Simulation summary

anti-CdI2-type Ti2O (#164) by LAK → density of states within about 0.2 eV of the Fermi level 0.320 states/eV per atom, mean Fermi velocity 4.207 10⁵ m/s
BaCuPF (P4/nmm), on the lattice of BaMnPF by r2SCAN → density of states within about 0.2 eV of the Fermi level 0.375 states/eV per atom
Ba2CdTeO6 (R-3) by PBEsol → static permittivity 18.6
Pb3GeSi6 (#160), at the lattice parameters of Sn3GeSi6 by r2SCAN → density of states within about 0.2 eV of the Fermi level 0.117 states/eV per atom
SrMgZn2Ga (#44) by WC → volume 21.4 Å³/atom
CuAgAl2Se2Te2 (#1) by PBEsol → volume 25.3 Å³/atom
BaAgI5Br (#1) by HSE06 → volume 48.5 Å³/atom
ordered KAlSe1.5S0.5 (#1) by PET-MAD-S 1.6 (machine-learned potential) → bulk modulus 15 GPa
τ-MnAl, -2.4% biaxial strain parallel to (110) by SCAN → density of states within about 0.2 eV of the Fermi level 0.488 states/eV per atom, mean Fermi velocity 5.254 10⁵ m/s, spin polarisation near the Fermi level -46.03 %, largest spin moment on one atom 2.657 μB, energy relative to the unstrained cell 8.678 meV/atom, mean in-plane stress, positive in tension -5.121 GPa; vs measured: unstrained MnAl (τ, P4/mmm): ordered moment = 1.94 μB (for Mn)
Pb2GeSn (R-3m) by PBEsol → volume 34.8 Å³/atom
HfSSe (#156), +2% biaxial strain in (0001), no Poisson relaxation by rVV10 → computed smallest direct gap 1.066 eV
BaNbSbO6 (#8) by HISS → transverse speed of sound in a polycrystal 2.909 km/s, elastic Debye temperature 386.6 K
InGa5AlSb7 (#160) by r2SCAN0+SOC → volume 29.2 Å³/atom
KLiZnTe2 (#119) by PBEsol → elastic constant C33 40.75 GPa, elastic constant C44 7.01 GPa, Poisson's ratio (Hill average) 0.296, longitudinal speed of sound in a polycrystal 2.998 km/s, transverse speed of sound in a polycrystal 1.613 km/s, elastic Debye temperature 177.8 K
PbBiVO5 (#2), uniaxial strain ∥ [001]: -1% by r2SCAN → lattice constant b 7.119 Å, lattice constant c 7.111 Å, density 7.023 g/cm³, mean distance to the nearest neighbour 1.896 Å, shortest distance from O to its first shell of neighbours 1.695 Å, longest distance from O to its first shell of neighbours 2.246 Å; vs measured: PbBiVO5 (P-1): a = 5.609, b = 7.111, c = 7.298 Å (298 K, X-ray and neutron diffraction, on the paper's own axes)
LaCoP (I41md), -0.8% biaxial strain in the (001) plane by r2SCAN → volume 18.6 Å³/atom
Mg3Zn3S2Te2Se2 (#8) by PBEsol → volume 24.9 Å³/atom
Nb5W (#65) by r2SCAN → density 10.19 g/cm³, mean distance to the nearest neighbour 2.808 Å, lattice constant a 4.659 Å, lattice constant b 13.88 Å, lattice constant c 3.265 Å, mean distance from the W site to its 8 nearest neighbours 2.816 Å
HfTiC (Fmmm) by PBEsol → volume 12.8 Å³/atom
Rb2TlKH4 (#65) by BEEF-vdW (remark: without LO-TO splitting) → top optical phonon 764 cm-1
AlSbO4 (P2/c) by PBEsol → volume 10.1 Å³/atom
NiCu2Pt (#123) by r2SCAN → resistivity times mean free path, ρλ (in the basal plane) 6.171 10⁻¹⁶ Ω m², resistivity times mean free path, ρλ (along c) 10.09 10⁻¹⁶ Ω m²
Pt2CdAl (#123) by r2SCAN → energy of formation -0.81 eV/atom
ordered NaIn0.5Ga0.5H2 (#38), uniaxial strain ∥ [001]: +2.4% by PBEsol → volume 16.1 Å³/atom
YScSe2O6F2 (#6) by PBEsol → energy of formation -2.38 eV/atom
LiAlSiSe4 (#82) by r2SCAN → lowest optical phonon at the zone centre (negative if imaginary) 78.90 cm⁻¹
Ni5Ge (#12) by MACE-MPA-0 (machine-learned potential) → volume 11.2 Å³/atom
SrMg2Zr2O7 (Imm2), on the lattice of SrMg2Ti2O7 by r2SCAN (remark: without LO-TO splitting) → top optical phonon 921 cm-1
Ru3Pt2Ni (#123), -0.75% biaxial strain parallel to (100) by optB86b-vdW → volume 13.6 Å³/atom
CrB (Cmcm), +3.6% shear strain between [100] and [010] by HSE06 (remark: without LO-TO splitting) → top optical phonon 844 cm-1
Ruddlesden-Popper Ba2SnO4 (#139), [001], [100] shear strain component = +3% by HSE06 → mean distance to the nearest neighbour 2.229 Å, shortest distance from O to its first shell of neighbours 2.057 Å, longest distance from O to its first shell of neighbours 2.076 Å
Fe2Al (#164) by WC → density of states within about 0.4 eV of the Fermi level 0.600 states/eV per atom, spin polarisation near the Fermi level -12.61 %, largest spin moment on one atom 2.197 μB